We ran r2SCAN+rVV10 on CsBa7Ge3Bi in Pm and found that its magnetic moment per atom is 0.00 Bohr magnetons per atom. When LiBaBO3 in P63/mmc is calculated with a learned potential, harmonic, on a structure that the potential relaxed and DFT didn't, the minimum optical mode frequency at Γ from a machine-learning force field (MLFF, imaginary modes negative) is -75 cm⁻¹, the MLIP highest zone-center phonon frequency without the non-analytical correction is 1290 cm⁻¹, the lowest phonon frequency at cell-doubling wavevectors from a machine-learning potential (negative if imaginary) is -118 cm⁻¹, the largest imaginary phonon frequency from a machine-learning potential (given as negative, 0 if none) is -118 cm⁻¹ and the phonon ω_max (MLIP) is 1380 cm⁻¹. When zinc-blende palladium hydride is calculated with r2SCAN, the density is 9.53 g/cm³, the E_compound − E_competing phases is -39 meV atom⁻¹ and the N(EF) is 0.22 per eV per atom. When scandium aluminate in R3c is calculated with r2SCAN, the formation energy from the elements is -3.53 eV/atom. When manganese(II) fluoride in Fm-3m is calculated with r2SCAN+U+rVV10, the computed bandgap is 4.02 eV. In experiments on MnF2 (phase not stated), the band gap is 9.9 eV (polymorph uncertain). We ran r2SCAN on monoclinic double perovskite La2CoFeO6 and found that its density is 7.00 g/cm³, its E_compound − E_competing phases is 33 meV atom⁻¹, its cohesive energy is 6.09 eV/atom and its N(EF) is 0.08 per eV per atom. We ran PBE on double perovskite Ba2CoMoO6 and found that its magnetic moment per atom is 0.00 Bohr magnetons per atom. When TiTeCl2 in C2/m is calculated with r2SCAN linear response, the Curie-Weiss temperature from linear response is 74 K. When Tl2ZnSiTe4 in I-42m is calculated with r2SCAN, the magnetic moment per atom is 0.00 Bohr magnetons per atom. We ran a test of r2SCAN's magnetic order (no splitting calculated) on beta-V2O(PO4) in I41/amd and found that its HSE06 mean altermagnetic band splitting is 0.000 eV. We ran HSE06 on sodium lanthanum sulfide in R-3m and found that its computed minimum direct band gap is 3.82 eV. We ran HSE06 on CdPoO3 in Cc and found that its computed bandgap is 3.71 eV. We ran r2SCAN on Ca3Sn5 in P21/m and found that its formation energy from the elements is -0.53 eV/atom. When Sc2Th2Sn2O3 in I4/mmm is calculated with r2SCAN, the cell volume per atom is 19.6 Å³/atom. When Cs3Sb2F9 in P-3m1 is calculated with r2SCAN+rVV10, the cell volume per atom is 22.6 Å³/atom. We ran r2SCAN on Si2CO6 in R-3m and found that its formation energy from the elements is -2.39 eV/atom. We ran r2SCAN on CaO6 in Ccce and found that its magnetic moment per atom is 0.00 Bohr magnetons per atom. We ran G0W0 from r2SCAN on ZrSnS3 in Pnma (start: r²SCAN) and found that its minimum direct gap from r²SCAN-based G₀W₀ is 1.82 eV and its ΔEg (direct minus fundamental, G0W0 from r²SCAN) is 0.00 eV. In the lab, it shows a band gap of 1.21 eV (powder, optical measurement). When EuMgGa in Pnma is calculated with PBE, the cell volume per atom is 25.5 Å³/atom. When FeGa2S4 in I-4 is calculated with r2SCAN+rVV10, the compression modulus is 50 GPa. When iron(III) oxide in P-3m1 is calculated with r2SCAN+U, the μ0M is 0.79 T and the energy change from FM to the most stable non-FM ordering is -201 meV per magnetic atom. Experiment gives Fe2O3 (γ, spinel, Fd-3m) a saturation magnetisation of 0.52 T (293 K). When A15 Nb3Ir is calculated with r2SCAN, the density is 11.46 g/cm³, the E_compound − E_competing phases is -115 meV atom⁻¹, the cohesive energy is 7.09 eV/atom and the N(EF) is 0.54 per eV per atom. When Nb3Ir (Pm-3n) is measured, the density is 11.52 g/cm³. We ran PBE on USbO5 in Pmma and found that its magnetic moment per atom is 0.00 Bohr magnetons per atom. When cesium hexafluororhenate(IV) in P-3m1 is calculated with HSE06, the computed minimum direct band gap is 4.17 eV.